DFT results

crystal & space group & case & theory & result & measured \\
\hline
Tl₇CuF₉ & C2/m & - & r2SCAN & mean atomic volume 20.3 Å³/atom & - \\
TaNbN₂ & Pmm2 & NM calculation & r2SCAN & crystallographic density Dx 11.59 g cm⁻³; cohesion energy 7.33 eV atom⁻¹; DOS(EF) 0.03 per eV per atom & - \\
Sc₃Zr₃N₂S₄ & P-6m2 & - & r2SCAN & crystallographic density Dx 5.00 g cm⁻³; energy relative to competing phases 58 meV per atom; cohesion energy 6.18 eV atom⁻¹; DOS(EF) 0.33 per eV per atom & - \\
VPS₄ & C2/m & - & r2SCAN+rVV10 & ΔEf -0.67 eV atom⁻¹ & - \\
TiTaAl & P6₃/mmc & - & r2SCAN & crystallographic density Dx 8.56 g cm⁻³; energy relative to competing phases -20 meV per atom; cohesion energy 5.76 eV atom⁻¹; DOS(EF) 0.32 per eV per atom & - \\
Eu₂ZnH₄Cl₂ & P3 & - & r2SCAN & magnetic moment 1.56 μB/atom & - \\
Mn₃VO₆ & P1 & - & r2SCAN+U & ΔEf -2.15 eV atom⁻¹ & - \\
ThNbSe2Br6 & C2/m & - & r2SCAN+rVV10 & ΔEf -1.42 eV atom⁻¹ & - \\
rhombohedral bismuth ferrite & - & - & r2SCAN & mean atomic volume 12.5 Å³/atom & volume = 12.36 Å³/atom (296 K, diffraction) \\
Ca₆N & P-3m1 & - & r2SCAN+rVV10 & mean atomic volume 33.5 Å³/atom & - \\
cobalt(II) sulfide & F-43m & - & r2SCAN+rVV10 & highest magnetic moment on any atom 2.45 μ_B; net magnetization 0.93 T & - \\
vanadium antimonate & I4₁md & - & r2SCAN+U & bulk modulus B0 217 GPa & - \\